Simulation summary

MACE-MPA-0+D3(BJ) (machine-learned potential) gives C13H9NSe (P212121, #19) (at 1 GPa) (remark: doubtful: it relaxed to a cell whose proportions differ from the given one's by over 8%) a lowest zone-center optical phonon frequency (negative if imaginary) of 19.20 cm-1.
SevenNet-l3i5 (machine-learned potential) predicts that CaCu3Si2 (P6/mmm, #191) has an elastic constant C44 of 45.98 GPa, a Poisson's ratio (Voigt–Reuss–Hill average) of 0.329, a longitudinal wave speed cL in a polycrystal of 5.375 km s⁻¹, a S-wave velocity of the polycrystalline material of 2.712 km s⁻¹ and a θD from elastic constants of 364.2 K.
r2SCAN predicts that AlWN3 (Pmc21, #26) has a hole conductivity effective mass (directional harmonic mean) of 0.859 mₑ and a median optical transition energy of 5.621 eV.
r2SCAN predicts that yttrium nickel borocarbide (I4/mmm, #139) (+1.5% shear strain between [001] and [100]) has a N(E) within ~0.2 eV of EF of 0.483 states/eV per atom, an energy relative to the unstrained structure of 0.492 meV/atom and a shearing stress of 0.995 GPa.
r2SCAN gives Sc4In3N7 (I4/mmm, #139) (at 3 GPa) a ΔV/V0 of -1.438 %.
MS-PBEl predicts that Au2PdSn4 (R-3m, #166) has a N(E) within ~0.2 eV of EF of 0.423 states/eV per atom.
r2SCAN gives ZrFe6Ge4Si2 (P6/mmm, #191) a net spin moment of 0.0 Bohr magnetons per atom.
SCAN+rVV10 gives RuTeSe (P2/m, #10) (remark: doubtful: the gap is so narrow that the bands may be crossed or inverted) a calculated energy band gap of 0.1 eV.
OFR2 predicts that Zr4MoGa (P4/mcc, #124) has a calculated energy band gap of 0.0 eV.
PBEsol gives Mg2Y3Al (P-3m1) an elastic constant C33 of 121.9 GPa, an elastic constant C44 of 27.57 GPa, a Poisson's ratio (Voigt–Reuss–Hill average) of 0.245, a longitudinal wave speed cL in a polycrystal of 4.993 km s⁻¹, a S-wave velocity of the polycrystalline material of 2.902 km s⁻¹ and a θD from elastic constants of 327.9 K.
r²SCAN+SOC gives VRh (P4/mmm, #123) (+1% uniaxial strain along [100]) a cell volume per atom of 13 Å^3/atom. As measured, unstrained VRh (P4/mmm) has a volume of 13.58 Å³/atom (diffraction).
vdW-DF-C09 gives Sn3Si2 (R-3m, #166) (-1% biaxial strain in the (0001) plane) a cell volume per atom of 29 Å^3/atom.